Measurements on unstrained Li3TaO4 (C2/c) find a smallest direct gap of 4.85 eV (diffuse reflectance).
Q: What does r²SCAN give for beta-lithium orthotantalate (space group C2/c) (-3% axial strain along [100] at fixed cross-section)?
A: The calculated Eg^dir is 5.120 eV.

Q: What does N12 give for monoclinic Sr3MoO6 (space group P2_1/c) (pressurized to 6 GPa)?
A: The calculated Eg^dir is 2.563 eV.